Within DFT-r2SCAN, Sn3SiC4 (P-43m) is found to have a formation energy from the elements of 0.50 eV per atom.
Measurements on Sb2Se2Te (R3m) find a = 4.112, c = 29.495 Å (diffraction). Sb2Se2Te (R3m) was studied in rev-vdW-DF2, where its lattice parameter a equals 4.145 Å and its cell length c equals 29.05 Å.
The (100) surface of HfTiO4 (I-4m2) (7.8 Å film) was studied in HSEsol, where its calculated lowest direct bandgap equals 4.909 eV.
The (11-20) surface of ZnSnAsSb (R3m) (6.4 Å film) was studied in BLYP (remark: doubtful), where its density of electronic states g(E) within roughly 0.2 eV on either side of the Fermi level equals 0.262 states/eV per atom.
In experiments on MoTe2 (P63/mmc), the volume is 24.96 Å³/atom (diffraction). Within PBE+D3(BJ), monoclinic molybdenum ditelluride is found to have an atomic volume of 24.2 Å³/atom.
The (100) surface of Ga4AlAs5 (Imm2) (6.0 Å film) was studied in DFT-r2SCAN, where its CBM depth below vacuum equals 4.79 eV.
an In2AlAs3(100) slab (I-4m2) (t_film = 6.3 Å) was studied in HSE06@PBE, where its calculated lowest direct bandgap equals 1.358 eV.
A (100)-oriented surface of RhGe (rhodium germanide) (Pnma) (t_film = 11.3 Å) was studied in DFT-r2SCAN, where its density of electronic states g(E) within roughly 0.2 eV on either side of the Fermi level equals 0.516 states/eV per atom.
Within DFT-r2SCAN, a platinum substitutional on copper (Pt_Cu) (site 1 of 2) in famatinite Cu3SbS4 (site fraction 1/12) is found to have a lattice parameter a of 5.369 Å, a cell length c of 10.86 Å, an average bond length at the dopant site (4 nearest neighbors) of 2.330 Å and a relative change in volume per atom of 1.094 %.
NaAgSc2Te2Se2 (P4/mmm) was studied in DFT-PBEsol, where its atomic volume equals 23.1 Å³/atom.
rock-salt LuSe (Fm-3m) was studied in DFT-PBEsol, where its density of electronic states g(E) within roughly 0.2 eV on either side of the Fermi level equals 0.461 states/eV per atom and its mean Fermi speed equals 8.766 10⁵ m/s.
A neutral lithium vacancy (V_Li) (6-fold site) in Li3N (lithium nitride) (P6/mmm) (simulation box of 32 atoms) was studied in DFT-r2SCAN (remark: doubtful), where its net spin magnetization integrated over the cell equals 1 μ_B.